First-principles data

1. B2 AgLa: B3LYP bulk modulus B$_{0}$ 50 GPa; vs experimental value: bulk modulus = 48.9 GPa (270 K, from measured elastic constants)
2. clinopyroxene CrGe$_{2}$LiO$_{6}$ (space group P2$_{1}$/c): r2SCAN0 bulk modulus B$_{0}$ 115 GPa
3. Rh (space group Fm-3m): revPBE bulk modulus B$_{0}$ 245 GPa; vs experimental value: bulk modulus = 282 GPa (fcc)
4. orthorhombic perovskite NaO$_{3}$Os: r2SCAN+D4 bulk modulus B$_{0}$ 169 GPa; vs experimental value: bulk modulus = 152 GPa (orthorhombic perovskite, synchrotron XRD compression to 41 GPa)